{"formula": "orthorhombic RbBeCl₃", "sg": "Cmc2₁", "case": "uniaxially strained by +2.4% along [001]", "xc": "r2SCAN+D3(BJ)", "remark": "without LO-TO splitting", "top zone-centre optical mode [cm⁻¹]": 637}
{"formula": "cubic HfNbF₆", "sg": "Fm3̄m", "xc": "vdW-DF3-opt2", "remark": "doubtful: a missing or small moment may come from starting with too little spin, or none", "volume [Å3/atom]": 18}
{"formula": "trigonal CaAl₂C₂", "sg": "P3̄m1", "xc": "OFR2", "volume [Å3/atom]": 13}
{"formula": "CoPt8", "sg": "I4/mmm", "case": "at 15 GPa", "xc": "DFT (PBEsol)", "volume [Å3/atom]": 14}
{"formula": "tetragonal Ag₂AuTlTiO₄", "sg": "P4̄2m", "xc": "DFT (PBEsol)", "volume [Å3/atom]": 19}
{"formula": "orthorhombic RbBe₃ZnPAs₂", "sg": "Pmm2", "xc": "HSE06 hybrid DFT", "m_e* [m_0]": 0.31}
{"formula": "Zn2SiO4-III", "sg": "Pnma", "case": "+1% biaxial strain in the (010) plane, other dimensions held", "measured": "unstrained Zn2SiO4 (willemite, R-3): band gap = 5.4 eV", "xc": "DFT (PBEsol)", "computed minimum direct band gap [eV]": 2.696}
{"formula": "hexagonal GeC", "sg": "P6̄m2", "xc": "HSEsol", "computed minimum direct band gap [eV]": 2.299}
{"formula": "Lu2IClBr4", "sg": "P1", "xc": "rVV10", "formation enthalpy [eV atom⁻¹]": -2.1}
{"formula": "tetragonal Ti₂Co", "sg": "I4/mmm", "case": "pressure: 2 GPa", "xc": "OFR2", "density of states N(E) averaged over approximately E_F ± 0.2 eV [states/eV per atom]": 0.793, "⟨v_F⟩ [10⁵ m/s]": 3.268, "spin polarization near the Fermi level [%]": -0.95, "maximum site-projected spin moment [μ_B]": 0.751}
{"formula": "monoclinic SnTi₂S₆", "sg": "C2/m", "xc": "HLE17", "m_e* [m_0]": 0.92}
{"formula": "BeTe", "sg": "F-43m", "xc": "DFT (PBEsol)", "lattice thermal conductivity at 300 K, averaged over x, y and z [W/mK]": 85.43, "κ_l,avg (300 K, no isotope scattering) [W/mK]": 176.4}
{"formula": "3R graphite (C)", "case": "+1.12% shear deformation between [11̄00] and [112̄0]", "xc": "GFN1-xTB (tight binding)", "frequency of the lowest Γ-point optical mode (negative values denote imaginary frequencies) [cm⁻¹]": 764.0}
{"formula": "tetragonal MgCu₂In", "sg": "P4/mmm", "xc": "PET-OMat-S (machine-learned potential)", "formation enthalpy [eV atom⁻¹]": 0.0}
{"formula": "monoclinic PbCdSn₂Se₄", "sg": "C2/m", "xc": "HSE06 hybrid DFT", "computed bandgap energy [eV]": 0.8}
{"formula": "B8 MgTe", "measured": "MgTe (F-43m): band gap = 3.6 eV", "xc": "PBEsol+D3(BJ)", "computed minimum direct band gap [eV]": 2.216}